Simulation summary

| formula | space group | system | expt. | functional | cell volume per atom [Å3/atom] |
|---|---|---|---|---|---|
| Co10CuNi | P3m1 | -0.8% biaxial strain in the (0001) plane | - | PBE | 11 |
| LiORbS | P3m1 | - | - | r2SCAN | 23 |
| simple cubic Sb | - | - | volume = 31.55 Å³/atom (diffraction) | PET-OMat-S (machine-learned potential) | 30 |
| NNbO | I41md | +1% uniaxial strain along [110] | unstrained NNbO (P21/c): volume = 10.65 Å³/atom (diffraction) | PBEsol | 13 |
| AlAsGa3Sb3 | Cm | - | - | r2SCAN | 27 |
| CoCr2O4 | F-43m | -1.5% biaxial strain in the (111) plane | unstrained CoCr2O4 (Fd-3m): volume = 10.34 Å³/atom (diffraction) | rigid-ion Morse (force field) | 10 |
| CCo2FeSn | P4/mmm | - | - | PET-OMat-S (machine-learned potential) | 11 |
| GeO4Zr | I41/a | - | volume = 10.41 Å³/atom (diffraction) | revPBE | 11 |